Calculated properties

AuLi3Na2Sb2 (P63/mmc) by r2SCAN meta-GGA => B0 29 GPa
B3Ir2 (C2/m) by r2SCAN meta-GGA => B0 243 GPa
Mg4O5V (R-3m) by r2SCAN meta-GGA => B0 171 GPa
CrN (Pm-3m) by GGA-PBE => B0 307 GPa [lab value: CrN (Pnma): bulk modulus = 262 GPa (powder, 295 K, synchrotron XRD in a diamond-anvil cell)]
Ba2HfMoO6 (I4/mmm) by r²SCAN+U => B0 173 GPa
EuIrSi (I41md) by r2SCAN meta-GGA => B0 110 GPa
B2K3O12Ta3 (P-62m) by GGA-PBE => B0 151 GPa
CaV2O6 (calcium metavanadate) (C2/m) by r2SCAN meta-GGA => B0 34 GPa [lab value: bulk modulus = 49.1 GPa (powder, high-pressure synchrotron X-ray diffraction)]
Cs2SrHgF6 (Fm-3m) by r2SCAN meta-GGA => B0 52 GPa
B8CaN4O7 (P1) by r2SCAN meta-GGA => B0 86 GPa
double perovskite strontium yttrium tantalate by r2SCAN meta-GGA => B0 150 GPa
BeCoFeV (F-43m) by r2SCAN meta-GGA => B0 245 GPa
EuNaO6W2 (Imm2) by r2SCAN meta-GGA => B0 181 GPa
AlC4Mo4V (P3m1) by r2SCAN meta-GGA => B0 240 GPa
N2S2Sm2Zr (R-3m) by r²SCAN+rVV10 => B0 61 GPa
B2Re3U (P6/mmm) by r2SCAN meta-GGA => B0 272 GPa
BaO4Tb2 (Pnma) by r²SCAN+rVV10 => B0 128 GPa
CuPbZr6 (Fm-3m) by r2SCAN meta-GGA => B0 102 GPa
alpha-cadmium metaphosphate by r²SCAN+rVV10 => B0 66 GPa
NbCrB4 (P6/mmm), no spin by r2SCAN meta-GGA => B0 300 GPa
ordered ThSe1.5S0.5 (Pmn21) by r²SCAN+rVV10 => B0 96 GPa
CaN2Nb2 (P63/mmc) by r2SCAN meta-GGA => B0 198 GPa
IrPaSn (F-43m) by r²SCAN+rVV10 => B0 152 GPa
Ba2Zr3O8 (C2/m) by r2SCAN meta-GGA => B0 108 GPa
BaAl2O4 (barium aluminate) (Imm2) by r2SCAN meta-GGA => B0 87 GPa
CaO3V (Pnma) by r2SCAN meta-GGA => B0 92 GPa
Cl3TlV (Pm-3m) by r²SCAN+U => B0 41 GPa
RuSiSr (P4/nmm) by r2SCAN meta-GGA => B0 34 GPa
C8K6Mg5O24 (R-3m) by r²SCAN+rVV10 => B0 78 GPa
GdCo4ZnSi3 (P4/mmm) by r2SCAN meta-GGA => B0 177 GPa
GaLi2Mo5 (P4/mmm) by GGA-PBE => B0 136 GPa
KRhTe2 (R-3m) by r2SCAN meta-GGA => B0 45 GPa